Crystal	Space group	Case	experiment	Method	Volume [Å³ per atom]
Cd6S5Se	P-3m1	-	-	DFT (PBEsol)	20.1
CsRb2TlCl6	R3	-	-	WC	34.9
In4BiSb3	I4mm	-	-	r2SCAN meta-GGA	30.5
Ba2LuPO6	Fm-3m	+0.8% biaxial strain in the (001) plane	-	DFT (PBEsol)	12.5
Hf2MoRu	P4/mmm	-	-	PET-OMAD-S (machine-learned potential)	17.1
Pt3Au2Cu intermetallic	P-3m1	-	-	r2SCAN+rVV10	15.2
alpha-PbO2	Pbcn	+0.5% uniaxial strain along [100]	unstrained PbO2 (Pbcn): volume = 13.49 Å³/atom (diffraction)	DFT-LDA	13.3
In2Al2NP3	Amm2	-	-	r2SCAN meta-GGA	20.0
CsK3Ag2Sb2	Pm	-	-	PET-OMat-S+D3(BJ) (machine-learned potential)	35.2
Hf3ScTa4Ga4 intermetallic	I4mm	-	-	r2SCAN meta-GGA	18.7
Li2CdSiSe4	I-4	-	-	PET-OMat-S (machine-learned potential)	24.9
SrTbZn2Ga2 intermetallic	P-3m1	-	-	HISS	22.7